{"formula": "ZrRh2Ni", "sg": "P4/mmm", "xc": "r²SCAN+rVV10", "cell volume per atom [Å³ per atom]": 14.3}
{"formula": "Hf3FeCo2Pt6", "sg": "C2/m, monoclinic", "xc": "r2SCAN meta-GGA", "cell volume per atom [Å³ per atom]": 15.2}
{"formula": "ordered Ga0.75Al0.25P0.75Sb0.25", "sg": "R3m, rhombohedral", "xc": "HSE06 hybrid DFT", "cell volume per atom [Å³ per atom]": 22.4}
{"formula": "Ba4SbICl4", "sg": "Cm, monoclinic", "case": "+0.5% strain applied along the [010] axis", "xc": "PET-OMAD-S+D3(BJ) (machine-learned potential)", "cell volume per atom [Å³ per atom]": 35.7}
{"formula": "MnNi3S4", "sg": "P-43m, cubic", "case": "(110) biaxial strain, ε = -1.5%", "xc": "HSE06 hybrid DFT", "cell volume per atom [Å³ per atom]": 16.3}
{"formula": "Fe2NiGa", "sg": "F-43m", "measured": "Fe2NiGa (Fm-3m): volume = 12.07 Å³/atom (diffraction)", "xc": "HSE06 hybrid DFT", "cell volume per atom [Å³ per atom]": 12.1}
{"formula": "RuIr3", "sg": "Pmmm, orthorhombic", "xc": "vdW-DF3-opt2", "cell volume per atom [Å³ per atom]": 14.1}
{"formula": "ordered BeS0.5Se0.5", "sg": "I-42d, tetragonal", "case": "external pressure of 4 GPa", "xc": "GGA-PBEsol", "cell volume per atom [Å³ per atom]": 14.9}